Simulation summary

PET-MAD-S 1.6+D3(BJ) (machine-learned potential) gives α-cristobalite silica (#92) (+1.2% biaxial strain in the (001) plane) a volume of 14.1 Å³/atom. Experiment gives unstrained SiO2 (P41212) a volume of 14.27 Å³/atom (diffraction).
PET-OMat-S+D3(BJ) (machine-learned potential) predicts that orthorhombic tantalum pentoxide (#65) (-1% biaxial strain in the (100) plane) has a volume of 13.8 Å³/atom. Measurements on unstrained Ta2O5 (Pmmm) find a volume of 12.73 Å³/atom (diffraction).
PET-OMat-S (machine-learned potential) gives tetragonal Pt2YSi2 (#129) a volume of 17.4 Å³/atom.
PET-MAD-S 1.6 (machine-learned potential) predicts that rhombohedral CuLaNCl (#160) has a volume of 22.9 Å³/atom.
DFT-PBE gives rhombohedral Al2Cu5Ag (#166) a volume of 13.2 Å³/atom.
DFT (LDA) predicts that rhombohedral PbSiSb2 (#160) (at 4 GPa) has a volume of 26.7 Å³/atom.
DFT-PBE predicts that NaCl-type tin selenide has a volume of 27.7 Å³/atom. When it is measured, the volume is 27.27 Å³/atom (diffraction).
DFT-PBE predicts that Ta3VO10 (Pm) (-0.8% biaxial strain in the (001) plane) has a volume of 13.6 Å³/atom.
DFT (r2SCAN) gives Y3InAlN5 (Cm) a volume of 13.4 Å³/atom.
SCAN gives rock-salt silver bromide a volume of 23.8 Å³/atom. In experiments on it, the volume is 24.07 Å³/atom (diffraction).
PBE+D3(BJ) predicts that rhombohedral MoSTe (#160) (+1.5% biaxial strain in the (0001) plane) has a volume of 20.7 Å³/atom.
r2SCAN+rVV10 gives cubic Cu4OS (#215) a volume of 15.7 Å³/atom.
DFT-PBE predicts that hexagonal CdCo6P4 (#187) has a volume of 11.6 Å³/atom.
SevenNet-l3i5 (machine-learned potential) predicts that Li2SrTaNbO7 (Cmmm) has a volume of 12.3 Å³/atom.
DFT-PBEsol predicts that trigonal ordered Ge0.875Si0.125 (#156) has a volume of 22.4 Å³/atom.
SevenNet-0 (machine-learned potential) gives orthorhombic Mn2Nb2TaSc (#44) (-1% biaxial strain in the (001) plane) a volume of 16.6 Å³/atom.
DFT-PBE gives TaNbCN (P3m1) (+2.4% biaxial strain in the (0001) plane) a volume of 13.9 Å³/atom.
MACE-MPA-0 (machine-learned potential) predicts that monoclinic CrPtO2 (#12) (remark: doubtful) has a volume of 11.9 Å³/atom.
PBE+U gives hexagonal Sn4Ga2Mn6Eu (#191) a volume of 17.5 Å³/atom.
DFT (r2SCAN) gives cotunnite-type magnesium hydride a volume of 8.1 Å³/atom. In the lab, MgH2 (P42/mnm) shows a volume of 10.27 Å³/atom (diffraction).
DFT-PBEsol predicts that rhombohedral Bi3Sb5 (#160) (-1.5% biaxial strain in the (0001) plane) has a volume of 31.4 Å³/atom.
GFN1-xTB (tight binding) gives rutile-type ruthenium dioxide a volume of 10.6 Å³/atom. In experiments on it, the volume is 10.46 Å³/atom (diffraction).
DFT (LDA) predicts that hexagonal AlB3As4 (#187) has a volume of 20.2 Å³/atom.
DFT (r2SCAN) gives orthorhombic Ir2RuSc3P3 (#38) a volume of 15.1 Å³/atom.
MEAM (force field) gives tetragonal MnFe2 (#139) (-3% uniaxial strain along [110]) a volume of 12.0 Å³/atom.
MACE-MPA-0 (machine-learned potential) gives hexagonal chromium nitride (#194) a volume of 8.2 Å³/atom. In experiments on CrN (Fm-3m), the volume is 8.92 Å³/atom (diffraction).
DFT-PBE predicts that TiHfCN (R3m) (+2.4% uniaxial strain along [1-100]) has a volume of 11.2 Å³/atom.
SevenNet-l3i5 (machine-learned potential) gives rhombohedral ordered Na0.5Li0.5TaO3 (#146) (-1% biaxial strain in the (10-10) plane) a volume of 11.5 Å³/atom.
MACE-MPA-0 (machine-learned potential) gives trigonal V3Cr3C4 (#164) (at 5 GPa) a volume of 9.8 Å³/atom.
DFT-PBEsol predicts that monoclinic ZrGe3Si2N8 (#5) (-3% biaxial strain in the (001) plane) has a volume of 10.7 Å³/atom.
optB88-vdW gives tetragonal ZnGeS2 (#99) a volume of 21.8 Å³/atom.
PET-MAD-S 1.6 (machine-learned potential) gives trigonal Al3ScO6 (#164) (-1% biaxial strain in the (0001) plane) a volume of 9.6 Å³/atom.